First-principles data

Task: estimate the HSE06 hybrid DFT result for CGeSi6 in R3m (+1.6% uniaxial strain along [1-100]).
Answer: volume per atom 18.2 Å3/atom

Q: What does DFT (PBEsol) give for As2Cl3F5Rb2 in P1?
A: The volume per atom is 25.7 Å3/atom.

Task: estimate the r2SCAN meta-GGA result for Mg3CdTe4 in P-4m2.
Answer: volume per atom 34.2 Å3/atom

Task: estimate the EAM (force field) result for CuMo5 in Cmmm.
Answer: volume per atom 15.3 Å3/atom

Experiment gives unstrained IrV3 (Pm-3n) a volume of 13.70 Å³/atom (diffraction).
Q: What does WC give for A15 IrV3 in Pm-3n (+3% uniaxial strain along [001])?
A: The volume per atom is 13.6 Å3/atom.

Task: estimate the DFT (PBEsol) result for Co4Si in I4/m (-1% uniaxial strain along [001]).
Answer: volume per atom 10.3 Å3/atom

Q: What does SOGGA give for Mo4N3 in R-3m?
A: The volume per atom is 10.6 Å3/atom.

Task: estimate the r2SCAN meta-GGA result for Ge4SnSSe4 in R3m (remark: doubtful: it relaxed to a cell whose proportions differ from the given one's by over 8%).
Answer: volume per atom 24.2 Å3/atom

Task: estimate the DFT-LDA result for CsO2Rb in C222_1.
Answer: volume per atom 22.4 Å3/atom

Task: estimate the HSEsol result for HfPt10Ta in C2/m (-3% biaxial strain in the (001) plane).
Answer: volume per atom 14.9 Å3/atom

As measured, La2O2Se (P-3m1) at ambient pressure has a volume of 20.44 Å³/atom (diffraction).
Task: estimate the HSE06 hybrid DFT result for La2O2Se in P-3m1 (at 0.5 GPa).
Answer: volume per atom 20.5 Å3/atom

Experiment gives Co3Mo (P63/mmc) a volume of 11.69 Å³/atom (diffraction).
Task: estimate the OFR2 result for Co3Mo in Pm-3m.
Answer: volume per atom 11.1 Å3/atom

Q: What does HISS give for In2Al2NP3 in Amm2 (-4.5% biaxial strain in the (001) plane)?
A: The volume per atom is 18.8 Å3/atom.

Task: estimate the HSE06 hybrid DFT result for Li2PbSe2 in P-3m1.
Answer: volume per atom 22.7 Å3/atom

Task: estimate the HSE06 hybrid DFT result for Pt3Rb2Se4 in Fmmm.
Answer: volume per atom 28.5 Å3/atom

Task: estimate the r2SCAN+SOC result for AgAuCs2S4Ti in C222 (at 1 GPa).
Answer: volume per atom 26.9 Å3/atom